Simulation summary

crystal  symmetry  system  functional  result  experiment
tetragonal rutile VO₂  -  -  DFT-r2SCAN  a 4.544 Å; unit-cell edge length c 2.837 Å; volumetric mass density 4.702 g cm⁻³; avg. NN distance r_NN 1.913 Å; minimum first-shell distance around O 1.913 Å; longest O bond length in the first coordination shell 1.929 Å  a = 4.555, c = 2.851 Å (rutile, metallic phase, above 340 K), density 4.65 g/cm³ (C4 (rutile type))
ScAsO₄  P2₁/c  -  DFT-r2SCAN  a 5.442 Å; b-axis length 4.577 Å; unit-cell edge length c 5.336 Å; volumetric mass density 4.883 g cm⁻³; avg. NN distance r_NN 1.859 Å; conventional-cell β 109.8 degrees  -
CaRuCuSi₂  I-4m2  (001)-plane biaxial strain: -0.5%  DFT-r2SCAN  a 3.997 Å; unit-cell edge length c 10.16 Å; volumetric mass density 5.337 g cm⁻³; avg. NN distance r_NN 2.520 Å; minimum first-shell distance around Ru 2.377 Å; longest Ru bond length in the first coordination shell 2.377 Å  -
Co₂Pt₃Ni₂  R3m  -  DFT-PBEsol  a 2.644 Å; unit-cell edge length c 44.20 Å; volumetric mass density 15.27 g cm⁻³; avg. NN distance r_NN 2.538 Å  -
RuCo₆  C2/m  (100)-plane biaxial strain: +0.5%  DFT-PBEsol  a 7.835 Å; b-axis length 3.520 Å; unit-cell edge length c 5.581 Å; volumetric mass density 9.916 g cm⁻³; avg. NN distance r_NN 2.443 Å; minimum first-shell distance around Co 2.422 Å  -
TiRhCoCu  Pmmm  -  DFT-PBEsol  a 3.481 Å; b-axis length 3.754 Å; unit-cell edge length c 3.780 Å; volumetric mass density 9.184 g cm⁻³; avg. NN distance r_NN 2.560 Å  -
C₅H₅BO₄  P2₁/c  -  r2SCAN+D3(BJ)  a 3.610 Å; b-axis length 14.17 Å; unit-cell edge length c 11.20 Å; volumetric mass density 1.633 g cm⁻³; avg. NN distance r_NN 1.142 Å; conventional-cell β 96.94 degrees  a = 3.66, b = 14.252, c = 11.447 Å (100 K, on the paper's own axes)
BaLiBi  P6₃/mmc  -  DFT-HSE06  a 4.993 Å; unit-cell edge length c 9.242 Å; volumetric mass density 5.878 g cm⁻³; avg. NN distance r_NN 3.154 Å; minimum first-shell distance around Li 2.883 Å; longest Li bond length in the first coordination shell 2.883 Å  a = 4.992 Å (single crystal, 200 K, single-crystal X-ray diffraction)
FePt₃Pd₁₂  P4/mmm  pressure: 2.5 GPa  DFT-PBEsol  a 3.852 Å; unit-cell edge length c 15.43 Å; volumetric mass density 13.91 g cm⁻³; avg. NN distance r_NN 2.703 Å; minimum first-shell distance around Pd 2.669 Å; longest Pd bond length in the first coordination shell 2.770 Å  -
Lu₂NbVO₈  C2  pressure: 4.5 GPa  DFT-PBEsol  a 6.929 Å; b-axis length 10.71 Å; unit-cell edge length c 4.938 Å; volumetric mass density 7.680 g cm⁻³; avg. NN distance r_NN 1.869 Å; minimum first-shell distance around Lu 2.206 Å  -
InScZnO₄  R3m  (0001)-plane biaxial strain: -2%  DFT-r2SCAN  a 3.344 Å; unit-cell edge length c 26.88 Å; volumetric mass density 5.536 g cm⁻³; avg. NN distance r_NN 2.019 Å; minimum first-shell distance around Zn 1.969 Å; longest Zn bond length in the first coordination shell 2.018 Å  -
PtInSi  P4/nmm  +0.75% uniaxial strain along [110]  DFT-r2SCAN  a 4.280 Å; unit-cell edge length c 6.125 Å; volumetric mass density 10.00 g cm⁻³; avg. NN distance r_NN 2.582 Å; minimum first-shell distance around Si 2.455 Å; longest Si bond length in the first coordination shell 2.455 Å  -
C₂₀H₂₀F₆O₄PS₁₂  P-1  -1.5% [010] uniaxial strain  r2SCAN+D3(BJ)  a 5.696 Å; b-axis length 8.757 Å; unit-cell edge length c 15.96 Å; volumetric mass density 1.935 g cm⁻³; avg. NN distance r_NN 1.326 Å; minimum first-shell distance around H 1.085 Å  C20H20F6O4PS12 (P-1): a = 5.781, b = 9.22, c = 15.784 Å (single crystal, 293 K, single-crystal X-ray diffraction, on the paper's own axes)
RuCo₂Ni  Cm  (010)-plane biaxial strain: +4.5%  DFT-PBEsol  a 8.659 Å; b-axis length 2.450 Å; unit-cell edge length c 4.539 Å; volumetric mass density 9.725 g cm⁻³; avg. NN distance r_NN 2.450 Å; minimum first-shell distance around Co 2.450 Å  -
Hf₄ZrSe₅Te₅  P3m1  -  r2SCAN+rVV10  a 3.863 Å; unit-cell edge length c 32.61 Å; volumetric mass density 7.244 g cm⁻³; avg. NN distance r_NN 2.758 Å  -
GaAl₄N₂As₃  I-4m2  pressure: 6 GPa  DFT-r2SCAN  a 3.622 Å; unit-cell edge length c 24.37 Å; volumetric mass density 4.470 g cm⁻³; avg. NN distance r_NN 2.126 Å; minimum first-shell distance around As 2.332 Å; longest As bond length in the first coordination shell 2.351 Å  -